In the lab, CuTi (P4/mmm) shows a volume of 14.08 Å³/atom (diffraction). When CuTi in P-6m2, No. 187 is calculated with GGA-PBEsol, the volume is 13.8 Å³/atom. When MgBaLi2AsPO8 in P3, No. 143 is calculated with GGA-PBE, the volume is 12.3 Å³/atom. In experiments on unstrained BaFI (P4/nmm), the volume is 28.74 Å³/atom (diffraction). When matlockite-type BaFI in P4/nmm, No. 129 (uniaxially strained by -0.8% along [100]) is calculated with GGA-PBEsol, the volume is 27.7 Å³/atom. When SnGe2Te3 in P-3m1, No. 164 is calculated with r2SCAN meta-GGA, the volume is 28.4 Å³/atom.